At the MACE-MPA-0+D3(BJ) (machine-learned potential) level, HfZrNiS4 (hafnium zirconium nickel sulfide) in Cm shows an enthalpy of formation of -1.49 eV/atom.
At the r2SCAN+SOC level, Cs4TlCl5 in I4 (-2.4% uniaxial strain along [100]) shows an E_strained − E_unstrained of 1.418 meV atom⁻¹ and a tension-positive uniaxial stress of -0.453 GPa.
At the B1WC level, GaAl2BP4 in Amm2 shows a computed lowest direct bandgap of 1.782 eV.
According to AK13, AlAsIn2P2 in Cm has an electron band mass of 0.17 m_e.
At the hybrid DFT (HSE06) level, AsO8VY2 in I-4m2 shows a computed energy gap of 5.02 eV.
According to DFT (r2SCAN), the Co-Pt compound CoPt3 in Pm-3m (shear strain of +3.6% between the [110] and [001] directions) has a net magnetization of 0.77 Bohr magnetons per atom. Experimentally, unstrained Co0.25Pt0.75 (Pm-3m) has a saturation moment per atom of 0.7 μB.
At the DFT (PBEsol) level, C2Si2TiW3 in P3m1 shows an electron-phonon resistivity at 300 K of 57.5 micro-ohm cm.
According to DFT (LDA), RbAgO2 in C2/c has an average volume per atom of 20.3 A^3/atom.